Calculated properties

Q: What does PBE+D3(BJ) give for α-SnO [P4/nmm] (-2.4% biaxial strain in the (001) plane) (remark: doubtful)?
A: The total energy per atom referenced to zero strain is 11.64 meV atom⁻¹.

Task: estimate the PBE result for a sheet of LiInCl4.
Answer: mean NN distance 2.538 Å, geometric thickness (center to center of the outermost atoms) 2.948 Å, length of lattice vector a 3.793 Å, b lattice parameter 6.461 Å and avg. NN distance at the In site (6 neighbors) 2.568 Å

Q: What does PET-OMat-S (machine-learned potential) give for C15 ScAl2 [Fd-3m]?
A: The formation enthalpy is -0.50 eV/atom.
When it is measured, the formation enthalpy is -141.6 kJ/mol, or -0.4892 eV/atom (reaction calorimetry).

Task: estimate the PBE result for CdSb [Pbca, no. 61].
Answer: atomic volume 30.3 Å³/atom
Measurements on it find a volume of 28.46 Å³/atom (diffraction).

Q: What does LDA give for AgK5S3 [P-62m, no. 189] (remark: doubtful)?
A: The hole effective mass (harmonic mean over directions) is 3.625 m₀.

Task: estimate the PBE result for FeSi-type RuSi.
Answer: min. optical phonon freq. at Γ (imag. as negative) 158.0 cm-1

Task: estimate the PET-MAD-S 1.6 (machine-learned potential) result for Cd3HgS4 [Pm, no. 6] (4.5 GPa).
Answer: atomic volume 23.9 Å³/atom

Q: What does SCAN give for HfSi2V [Pmmm, no. 47] (in the unit cell of VTiSi2)?
A: The computed energy gap is 0.00 eV.

Q: What does PET-OMat-S (machine-learned potential) give for CrFeO6Sc2 [R3, no. 146]?
A: The min. optical phonon freq. at Γ (imag. as negative) is 185.2 cm-1.

Q: What does MACE-MPA-0 (machine-learned potential) give for CrN4Ta3 [R-3m, no. 166]?
A: The elastic stiffness constant C11 is 332.2 GPa, the elastic stiffness constant C12 is 219.4 GPa, the elastic stiffness constant C13 is 271.6 GPa, the elastic stiffness constant C33 is 375.6 GPa and the elastic stiffness constant C44 is 101.7 GPa.

Q: What does LDA give for GeO8Ti2Zr [P2, no. 3] (uniaxial [010] strain of +1.5%)?
A: The atomic volume is 11.6 Å³/atom.

Task: estimate the Stillinger-Weber (force field) result for CdS2Se2Zn3 [P3m1, no. 156].
Answer: atomic volume 22.4 Å³/atom